Calculated properties

Sb₂S₃ (No. 166), free-standing 2D crystal, 2 layers thick / PBE+D3(BJ) / average nearest-neighbor distance 2.707 angstrom / thickness d from the bottommost to the topmost atom 15.58 angstrom / average layer-to-layer distance 9.085 angstrom
lonsdaleite-type Sn, (0001)-oriented surface, film thickness: 3.8 Å, termination: H / r²SCAN / distance between the slab's top and bottom atomic planes, not counting H 0.841 angstrom / closest contact distance among atoms other than hydrogen 2.801 angstrom
MnP-type PdGe (No. 62) / LDA / density of states N(E) averaged over approximately EF ± 0.4 eV 0.260 states/eV per atom
N-phase NaNbO₃, (11-20)-oriented surface, 10.8 Å slab / PBE0@PBE / calculated minimum vertical band gap 5.220 eV [experiment: bulk NaNbO3 (Pbcm): smallest direct gap = 4.45 eV (295 K, spectroscopic ellipsometry)]
WO3 (P4/nmm), neutral O vacancy (next to 2 W), 32-atom cell, W-rich / PBE / defect formation energy 0.77 eV
ZrTaN2 (P-6m2), neutral Ta vacancy, 36-atom cell, from the pure elements / PBEsol / defect formation energy 3.16 eV
Ti₂CN (No. 166), (11-20)-oriented surface, 4.5 Å slab / vdW-DF2 / E_vac − EF 3.83 eV
SnSiGe₂ (No. 160), (11-20)-oriented surface, film thickness: 8.2 Å, termination: H / PBEsol / calculated energy gap 1.00 eV
NiSi₂ (No. 225), (110)-oriented surface, 5.8 Å slab / r²SCAN / E_vac − EF 5.07 eV [experiment: NiSi2 (Fm-3m): work function = 5.03 eV]
CaMgH₄ (No. 11), (100)-oriented surface, 11.5 Å slab / LDA / calculated energy gap 2.28 eV
Co₃NiSi₄ (No. 4), (100)-oriented surface, 8.9 Å slab / PBE / surface formation energy 2.23 J/m2
W₂Mo (No. 69), (001)-oriented surface, 6.7 Å slab / PET-OMAD-S (machine-learned potential) / surface formation energy 3.52 J/m2
wurtzite AlN (P63mc), (10-10) surface, 13.5 Å film / PBEsol / surface formation energy 2.33 J/m2
HfZrTiN₃ (No. 156), at a (0001) biaxial strain of +3% / PBE / density of states N(E) averaged over approximately EF ± 0.4 eV 0.367 states/eV per atom
B1 LiCl, (110)-oriented surface, 14.3 Å slab / PBE+D3(BJ) / surface formation energy 0.54 J/m2
TiHfCN (No. 99) / LDA / density of states N(E) averaged over approximately EF ± 0.4 eV 0.272 states/eV per atom
Ge₂SSe (No. 26), free-standing 2D crystal, 3 layers thick / rev-vdW-DF2 / energy of cleavage 0.51 J/m2
epsilon-Cu3Sn (Pmmn) / PBE (remark: doubtful: it includes the strain energy of another functional's geometry) / heat of formation 0.06 eV per atom [experiment: formation enthalpy = -32.8 kJ/mol (orthorhombic Cu3Ti type)]
pyrite-type PtSb2 (Pa-3), (111) surface, 11.2 Å film / PBEsol (remark: doubtful: the cells may differ in a second way, such as a distortion that only some of them made, so their differences needn't come from the stated change) / average nearest-neighbor distance 2.674 angstrom / vertical distance between the film's topmost and bottommost nuclei 9.631 angstrom / closest atom–atom distance 2.637 angstrom
RbHg₂ (No. 74), (100)-oriented surface, 10.6 Å slab / PBEsol / surface formation energy 0.28 J/m2
Ni2GaAl2 (P3m1), (11-20) surface, 8.0 Å film / PBE (remark: doubtful) / density of states N(E) averaged over approximately EF ± 0.2 eV 0.467 states/eV per atom
GeSb₂Se₄, neutral Va_Se center (site 3 of 4) in a sheet, 28-atom supercell / rev-vdW-DF2 / thickness d from the bottommost to the topmost atom 10.45 angstrom / avg. 1NN radial relaxation around the defect (+ outward, − inward) -0.154 angstrom / maximum atomic displacement in the host lattice 0.337 angstrom
Mg₃SeTe₂ (No. 44) / PBEsol / cell length a 4.436 angstrom / b lattice parameter 13.32 angstrom / unit-cell edge length c 6.251 angstrom
Al2PAs (P-4m2), neutral Al-on-As antisite, 32-atom cell, from the pure elements / PET-OMat-S (machine-learned potential) / defect formation energy 3.63 eV